compound & symmetry & system & method & remark & result & observed \\
\hline
CaCuSb & P6$_3$/mmc, No. 194 & - & MACE-MPA-0 (machine-learned potential) & - & formation enthalpy -0.68 eV per atom & - \\
La$_6$Ir$_2$CoAu & R3, No. 146 & platinum-on-iridium substitution (Pt$_{Ir}$) (next to 1 Co and 6 La), 1 in 6 & mBEEF & doubtful: it includes the strain energy of another functional's geometry & substitutional energy -0.81 eV & - \\
Ir$_2$Ni(001) surface & Pnma, No. 62 & 7.9 Å film & HISS & - & calculated band gap 0.00 eV & - \\
Zr$_5$Ti$_4$Ir$_4$(110) surface & I4/m, No. 87 & 22.4 Å film & r²SCAN & - & γ$_{surf}$ 2.20 J m-2 & - \\
Nb$_2$Ni$_3$Si & R$\bar{3}$m, No. 166 & - & AM05 & - & N(E) within ~0.4 eV of E$_F$ 1.228 states/eV per atom & - \\
TiSn$_3$SAsSe$_6$ & Cm, No. 8 & far pair & LDA & - & N(E) within ~0.4 eV of E$_F$ 0.363 states/eV per atom & - \\
ordered W$_{0.875}$Mo$_{0.125}$ & Im$\bar{3}$m, No. 229 & neutral missing tungsten atom (v$_{W}$) (next to 2 Mo and 6 W), 32-atom cell, Mo-rich & BEEF-vdW & doubtful: it includes the strain energy of another functional's geometry & formation energy 3.33 eV & - \\
anticotunnite Li$_2$O & - & phosphorus-on-oxygen substitution (P$_{O}$), 1 in 16 & PBEsol+SOC & - & cell spin magnetic moment 0.998 μ_B; largest single-site spin moment (m$_{max}$) 0.298 μ_B; largest magnitude of the atomic orbital moment μ$_L$ 0.000 μ_B & - \\
SrN$_6$ & Fddd, No. 70 & - & HSE06 & - & calculated band gap 5.00 eV & - \\
La5IrGa2 & Pbam & (100) surface, 19.8 Å film & HSE06 & - & WF 2.43 eV & - \\
LaNi$_6$Cu$_6$ & C2/m, No. 12 & neutral missing nickel atom (v$_{Ni}$) (10-fold site), 26-atom cell, from the pure elements & HSE06 & doubtful: it includes the strain energy of another functional's geometry & formation energy 1.01 eV & - \\
Li6SnSi2F18 & P3 & - & r²SCAN & - & mixing energy relative to Li$_2$SnF$_6$ and Li$_2$SiF$_6$ in the P321 structure 3.445 meV per atom & - \\
ScVO4 & P2/c & - & HISS & - & calculated lowest direct band-gap energy E$_{dir}$ 4.256 eV & ScVO4 (I41/amd): optical gap 3.49 eV (77 K, lowest band of the luminescence excitation spectrum) \\
SrCrNiP$_2$(100) surface & I$\bar{4}$m2, No. 119 & 11.4 Å film & LDA & doubtful: it includes the strain energy of another functional's geometry & γ$_{surf}$ 1.76 J m-2 & - \\
Co2Si3 & P-3m1 & - & PBEsol+SOC & - & N(E) within ~0.2 eV of E$_F$ 0.313 states/eV per atom & - \\
Zr$_2$V$_3$W & R$\bar{3}$m, No. 166 & - & r²SCAN-L & - & N(E) within ~0.4 eV of E$_F$ 1.441 states/eV per atom & - \\
Y5TeSe5 & P-1 & neutral Kr interstitial, 33-atom cell & r²SCAN & - & largest atomic shift in the host crystal 0.404 Å & - \\
MgIn$_4$Ga$_4$ & I4/mmm, No. 139 & - & TASK & - & N(E) within ~0.4 eV of E$_F$ 0.359 states/eV per atom & - \\
LaY$_5$As$_6$ & C2/m, No. 12 & neutral missing yttrium atom (v$_{Y}$) (site 2 of 3), 36-atom cell, from the pure elements & r²SCAN & - & formation energy 7.01 eV & - \\
Y$_2$Fe$_3$Si & P6$_3$/mmc, No. 194 & - & GGA-PBEsol & - & N(E) within ~0.4 eV of E$_F$ 0.876 states/eV per atom; degree of spin polarisation around E$_F$ -20.80 %; largest single-site spin moment (m$_{max}$) 1.586 μ_B & - \\
ordered CuS$_{0.5}$Te$_{0.5}$(110) surface & I$\bar{4}$2d, No. 122 & 7.7 Å film & WC & - & WF 5.30 eV & - \\
Ga4N2PAs & Cm & (010) surface, 8.8 Å film & r²SCAN+D4 & - & conduction band minimum below the vacuum level 4.47 eV & - \\
YZr$_5$N$_6$(010) surface & C2/m, No. 12 & 14.6 Å film & r²SCAN+SOC & doubtful: it includes the strain energy of another functional's geometry & γ$_{surf}$ 2.98 J m-2 & - \\
Sr$_3$Cu$_2$Sn$_7$ & P2/m, No. 10 & neutral missing tin atom (v$_{Sn}$) (site 3 of 4), 24-atom cell, from the pure elements & r²SCAN+D3(BJ)-ATM+SOC & doubtful: it includes the strain energy of another functional's geometry & formation energy 0.85 eV & - \\